Computed values

Task: estimate the PBE result for orthorhombic VCr3C4 (#47).
Answer: cell volume per atom 8.6 Å³ per atom

Q: What does LDA give for a 2D sheet of GaTe (biaxially strained in plane by -1.2%) (remark: without LO-TO splitting)?
A: The top zone-centre optical mode is 299 1/cm.

Task: estimate the PBE+U result for monoclinic Cr2SeO5 (#12).
Answer: calculated gap between occupied and unoccupied bands at the sampled k-points (may overestimate the band gap, reported as 0 below 0.1 eV) 0.62 eV

Task: estimate the GFN1-xTB (tight binding) result for hexagonal WSSe (#187).
Answer: calculated band-gap energy 1.26 eV
In experiments on WSSe (P3m1), the optical gap is 1.9 eV (film, 1 layer, 0 K, photoluminescence).

Task: estimate the PBEsol result for orthorhombic Cs2Pb2Br3I3 (#65).
Answer: orientationally averaged effective hole mass (harmonic average) 0.150 m_e, Voigt–Reuss–Hill shear modulus 7.10 GPa, VRH Young's modulus 18.81 GPa, ν (Hill average) 0.325 and longitudinal wave speed cL in a polycrystal 2.383 km/s

Q: What does PBEsol give for tetragonal CdZn2O3 (#119) (-0.75% equibiaxial strain in (001))?
A: The strain energy is 0.331 meV atom⁻¹ and the average in-plane stress (tensile positive) is -0.629 GPa.

Task: estimate the PBE result for WAg (Pm-3m) (at 2 GPa) (remark: without LO-TO splitting).
Answer: top zone-centre optical mode 156 1/cm

Task: estimate the SevenNet-0 (machine-learned potential) result for monoclinic ZrGe2Si3N8 (#5) (remark: without LO-TO splitting).
Answer: top zone-centre optical mode 915 1/cm

Task: estimate the PW91 result for B2 NiMn (Pm-3m).
Answer: magnetic moment 2.17 Bohr magnetons per atom

Task: estimate the HSE06@PBE result for tetragonal ZrO2 (uniaxially strained by +1.6% along [100], zero transverse strain).
Answer: calculated Eg (direct) 6.076 eV
Experimentally, ZrO2 (tetragonal, P42/nmc) has a smallest direct gap of 5.87 eV (film, nanostructure, 5 nm layers in Al2O3 nanolaminate, Al2O3 absorption subtracted, optical transmission and reflection).

Q: What does PBE give for trigonal CdZnS2 (#156)?
A: The calculated Eg (direct) is 1.396 eV.

Task: estimate the LDA (VWN) result for monoclinic Ni4Al2BiSb (#6).
Answer: calculated band-gap energy 0.00 eV

Q: What does HSE06@PBE give for wurtzite AlSb (#186)?
A: The calculated Eg (direct) is 1.496 eV.
As measured, AlSb (F-43m) has a smallest direct gap of 2.3 eV.

Task: estimate the PBEsol result for monoclinic Si8GeCSn6 (#8) (uniaxially strained by +2.4% along [001], zero transverse strain).
Answer: near-Fermi-level density of states (DOS, window half-width ≈ 0.4 eV) 0.220 states/eV per atom

Task: estimate the optB88-vdW result for ReSeTe (P-6m2).
Answer: cell volume per atom 24.6 Å³ per atom

Q: What does vdW-DF-C09 give for monoclinic Mo4SeTe7 (#6) (-2.4% equibiaxial strain in (001)) (remark: doubtful)?
A: The orientationally averaged effective hole mass (harmonic average) is 0.841 m_e.

Q: What does rVV10 give for trigonal Pb2SeCTe5 (#156)?
A: The heat of formation is 0.37 eV atom⁻¹.

Task: estimate the r²SCAN+rVV10 result for trigonal IrTe2.
Answer: electronic density of states at the Fermi level N(EF) 0.636 states/eV per atom and average electron speed at the Fermi level 5.396 10⁵ m/s

Q: What does revPBE+D3(BJ) give for In2AlN3 (Cmc21) (-2.4% biaxial strain in the (100) plane)?
A: The orientationally averaged effective hole mass (harmonic average) is 0.447 m_e, the strain energy is 12.31 meV atom⁻¹ and the average in-plane stress (tensile positive) is -5.910 GPa.

Q: What does PBE give for trigonal CoNi2Fe3 (#156)?
A: The near-Fermi-level density of states (DOS, window half-width ≈ 0.2 eV) is 0.813 states/eV per atom, the spin polarisation of the electronic states near the Fermi level is -63.37 % and the largest on-site spin moment is 2.645 Bohr magnetons.

Task: estimate the GFN1-xTB (tight binding) result for rhombohedral In6BAs7 (#160).
Answer: minimum optical phonon frequency ω_min at the Γ point (imaginary modes negative) -46.74 1/cm

Task: estimate the LAK result for rhombohedral MoReS2Se2 (#160).
Answer: near-Fermi-level density of states (DOS, window half-width ≈ 0.2 eV) 0.467 states/eV per atom

Task: estimate the PBEsol result for rhombohedral In3AlP2Sb2 (#160) (uniaxial strain ∥ [11-20]: +0.5%).
Answer: mean transverse strain ε_trans -0.165 %

Q: What does PBE give for trigonal GeSi3O8 (#150) (ordered P321 structure with 12% unlike-atom pairs)?
A: The cell volume per atom is 16.8 Å³ per atom.